First-principles data

Within r2SCAN, LiF (space group Fm-3m) is found to have a volume per atom of 7.9 Å3/atom. Measurements on LiF (Fm-3m) find a volume of 8.17 Å³/atom (diffraction).

Within PBEsol, marcasite-type OsSb2 is found to have a volume per atom of 21.3 Å3/atom. Measurements on it find a volume of 21.24 Å³/atom (298 K, diffraction).

SiAsH (space group P3m1) was studied in SevenNet-0+D3(BJ) (machine-learned potential), where its volume per atom equals 19.1 Å3/atom.

Mg3Hf2TiIr3Ga3 (space group Imm2) (under biaxial strain of +1.2% in the (001) plane) was studied in r2SCAN, where its volume per atom equals 15.9 Å3/atom.

Within PET-MAD-S 1.6 (machine-learned potential), LiVSe3 (space group Cm) is found to have a volume per atom of 25.9 Å3/atom.

Hg2Cd2Se3Te (space group P-4m2) was studied in HSE06, where its volume per atom equals 30.7 Å3/atom.

Within r2SCAN, BaCu2O3 (space group Cmmm) is found to have a volume per atom of 14.9 Å3/atom.

Within MACE-MPA-0 (machine-learned potential), CoSn2 (space group Fm-3m) (under biaxial strain of -0.5% in the (001) plane) is found to have a volume per atom of 19.5 Å3/atom. When unstrained CoSn2 (I4/mcm) is measured, the volume is 18.42 Å³/atom (diffraction).

V4AuSiC2 (space group P-6m2) was studied in HSE06, where its volume per atom equals 11.7 Å3/atom.

AlB2P3 (space group P3m1) (uniaxial strain ε = -0.75% along [0001]) was studied in LDA, where its volume per atom equals 13.9 Å3/atom.

Within r²SCAN+rVV10, Pb2Sn2Se3Te (space group Pmmm) is found to have a volume per atom of 29.1 Å3/atom.

Within PET-OMAD-S (machine-learned potential), CuAg (space group Pmmn) is found to have a volume per atom of 14.2 Å3/atom.

Ca2Zn2SiGa (space group P-6m2) was studied in PBEsol, where its volume per atom equals 20.4 Å3/atom.

BaAuCdGe2 (space group I-4m2) was studied in LAK, where its volume per atom equals 25.3 Å3/atom.

Within GFN1-xTB (tight binding), Cu7Si (space group Fm-3m) (uniaxial strain ε = +1% along [110]) is found to have a volume per atom of 14.0 Å3/atom.

MoAu (space group Pmmn) was studied in PET-OMAD-S (machine-learned potential), where its volume per atom equals 16.2 Å3/atom.

Within GFN1-xTB (tight binding), face-centered cubic Ir (under biaxial strain of +0.8% in the (111) plane) is found to have a volume per atom of 15.4 Å3/atom. Experimentally, unstrained Ir (Fm-3m) has a volume of 14.15 Å³/atom (diffraction).

NaAlH4 (space group Cmcm) was studied in PET-MAD-S 1.6+D3(BJ) (machine-learned potential), where its volume per atom equals 12.6 Å3/atom. As measured, NaAlH4 (I41/a) has a volume of 11.92 Å³/atom (diffraction).

Within PBEsol, MgC2 (space group P4_2/mnm) (under biaxial strain of +1.6% in the (110) plane) is found to have a volume per atom of 12.9 Å3/atom.

CoCuSn4 (space group P4/mmm) was studied in PET-OMat-S (machine-learned potential), where its volume per atom equals 21.2 Å3/atom.

Within PET-OMat-S (machine-learned potential), IrSi2 (space group Pnnm) is found to have a volume per atom of 15.7 Å3/atom.

ScGa3N3As (space group P3m1) was studied in HSE06, where its volume per atom equals 14.6 Å3/atom.

Gd2CN2O2 (space group P-3m1) was studied in PBEsol, where its volume per atom equals 14.2 Å3/atom.

CsK2AsO4 (space group I-42m) was studied in r2SCAN, where its volume per atom equals 20.1 Å3/atom.

TiWN2 (space group P-6m2) was studied in PBEsol, where its volume per atom equals 11.2 Å3/atom.

Within MS0, InScCu2O2Te2 (space group P4mm) (at a pressure of 5 GPa) is found to have a volume per atom of 16.5 Å3/atom.

Fe2CoPt2Ni (space group P4mm) was studied in PBEsol, where its volume per atom equals 12.5 Å3/atom.

Within PBEsol, KNa2PO4 (space group I-42m) is found to have a volume per atom of 13.9 Å3/atom.

Ti4Ru (space group I4/m) was studied in SOGGA, where its volume per atom equals 15.4 Å3/atom.

Within WC, Ti2PtPdGa2 (space group P-6m2) is found to have a volume per atom of 15.0 Å3/atom.

Within MACE-MPA-0 (machine-learned potential), Cd2HgSeTe2 (space group Cm) is found to have a volume per atom of 34.5 Å3/atom.

anatase (TiO2) (uniaxial strain ε = +1.6% along [001]) was studied in r2SCAN, where its volume per atom equals 11.5 Å3/atom. As measured, unstrained TiO2 (I41/amd) has a volume of 11.36 Å³/atom (diffraction).